Computed values

Ti5Au2C3 (R-3m) by DFT-r2SCAN → ΔEf -0.80 eV per atom
monoclinic double perovskite Sr2InNbO6, (10-1) facet by DFT-r2SCAN → surface energy 1.27 J/m2
Mo3B4 (Immm) by phonons alone in r2SCAN, at 300 K → r2SCAN electron mean free path at room temperature, including any spin-orbit correction 3.8 nm, intrinsic (phonon-limited) resistivity ρe-ph at room temperature (r²SCAN plus SOC correction, if any) 23.66 μΩ cm
TbCoGa5 (P4/mmm) by DFT-PBEsol → ΔEf -0.52 eV per atom
SbAs3Se6 (P21/m) by perturbation theory (r2SCAN) → high-frequency dielectric constant ε∞ used in the AMSET calculation 15.6
D022 HfGa3 (I4/mmm) by isotropic Eliashberg theory in r2SCAN → isotropic Eliashberg Tc (r2SCAN) 0.0 K
beta-Mg2Si by DFT-r2SCAN → Debye sound velocity 5.56 km s⁻¹, maximum sound velocity over all directions 8.00 km s⁻¹, slowest speed of sound in any crystal direction 5.01 km s⁻¹, polycrystalline acoustic impedance 15.9 MRayl, amorphous limit of the lattice thermal conductivity at room temperature from the Cahill model 1.07 W/(m K) [expt.: mean speed of sound 5.35 km/s (resonant ultrasound)]
LuNiGa2 (Cmcm) by DFT-r2SCAN → mean atomic volume 16.2 A^3/atom
Mg2PtSi (P63/mmc) by DFT-r2SCAN → rms Fermi velocity 8.35 10⁵ m/s, plasma frequency for light polarized along a 5.43 eV, ωp,b 5.43 eV, Drude plasma frequency for E ∥ c 2.55 eV
Sc3AsSe2 (Immm) by DFT-r2SCAN → ΔEf -1.78 eV per atom
skutterudite IrP3 by DFT-HSE06 → computed Eg^dir 1.07 eV
In2Sn (C2/m) by DFT-r2SCAN → bandwidth of hyperbolic dispersion 0.00 eV, CIELAB chroma 1, L* 95, a* (CIE 1976 L*a*b*) -1, b* component in CIE L*a*b* color space 0.0, smallest principal value of ħω_p 9.36 eV
La2Al2Ge3 (R-3m) by DFT-r2SCAN → bulk elastic modulus 67 GPa
Rb3Ga2As2 (Immm), wavelength: 1550, thickness: 10 by r2SCAN, from the optical spectrum → ωp,intra 1.65 eV
YScAl2C2O2 (R-3m) by DFT-HSE06 → computed band gap Eg 1.41 eV
η-carbide W4Ni2C by DFT-r2SCAN → mean atomic volume 12.7 A^3/atom